Within DFT-r2SCAN, TaNb2Al (space group P42/mmc) is found to have a magnetic moment of 0.00 μB/atom.
KLaP2Se6 (space group P21/c) was studied in r²SCAN+rVV10, where its formation energy from the elements equals -1.02 eV atom⁻¹.
Within r²SCAN+rVV10, PtSn3Se4S4 (space group R-3m) is found to have a formation energy from the elements of -0.47 eV atom⁻¹.
SiPF7 (space group P1) was studied in r²SCAN+rVV10, where its volume equals 14.7 Å3/atom.
Within DFT-r2SCAN, alpha-copper indium diselenide is found to have a modulus of elasticity in shear of 23 GPa and a modulus of elasticity of 62 GPa. Experimentally, it has a shear modulus of 21.81 GPa (polycrystal, 295 K, from pulse-echo speeds of sound) and a Young's modulus of 68.8 GPa (chalcopyrite, ultrasound).
Within Boltzmann equation in r²SCAN+rVV10, Cs4Si4Te3Se7 (space group P213) (temperature: 150) is found to have a r2SCAN BTE lattice thermal conductivity at 150 K, averaged over x, y and z of 0.22 W m⁻¹ K⁻¹, a smallest eigenvalue of the κL tensor at 150 K (r2SCAN-BTE) of 0.22 W m⁻¹ K⁻¹, a max/min LTC anisotropy at 150 K (DFT-r2SCAN + BTE) of 1.00, a mean fractional phonon linewidth at T = 150 K from r²SCAN Boltzmann transport calculations of 2.72 % and a fractional contribution of intermode tunnelling to κph at T = 150 K from the phonon Boltzmann equation in r2SCAN of 48.76 %.
The (311) surface of CdCr2Te4 (space group Fd-3m) was studied in DFT-r2SCAN, where its surface formation energy equals 0.53 J m⁻².
Mg2AlTaO6 (space group R3) (temperature: 300) was studied in Boltzmann equation in PET-MAD, on a structure that the potential relaxed and DFT didn't, where its relative weight of the Wigner coherence term in κ_lat at 300 K (BTE with an ML interatomic potential) equals 5.60 %, its relative contribution of four-phonon processes to the scattering of heat-carrying modes at 300 K, from the Boltzmann transport equation with a machine-learned potential equals 3.3 %, its phonon MFP at 50% of cumulative κL at 300 K from the Boltzmann transport equation with an MLIP equals 51.0 nm, its 300 K lattice thermal conductivity (LTC) along a from the Peierls–Boltzmann equation using a machine-learned potential equals 8.08 W m⁻¹ K⁻¹, its BTE-calculated LTC along the b axis at 300 K using a machine-learning force field (MLFF) equals 8.08 W m⁻¹ K⁻¹ and its lattice thermal conductivity along the c axis at 300 K (BTE, MLIP) equals 5.46 W m⁻¹ K⁻¹.
wurtzite gallium antimonide (temperature: 900, bands: hse06, carriers: electrons, doping: 19) was studied in strained cells' levels (r²SCAN, without spin-orbit coupling), where its CBM deformation potential E_def equals 8.3 eV.
Within DFT-HSE06, Cu2BeGe2Si3As8 (space group P-4) (wavelength: 193) is found to have an index of refraction at λ = 193 nm (HSE06) of 1.76 and a birefringence Δn (λ = 193 nm, HSE06 bands) of 0.050.
Within DFT-r2SCAN, Mn2FeC (space group P21/c) is found to have a formation energy from the elements of 0.06 eV atom⁻¹.
CoFeN2 (space group P-4m2) was studied in DFT-r2SCAN, where its volume equals 10.2 Å3/atom.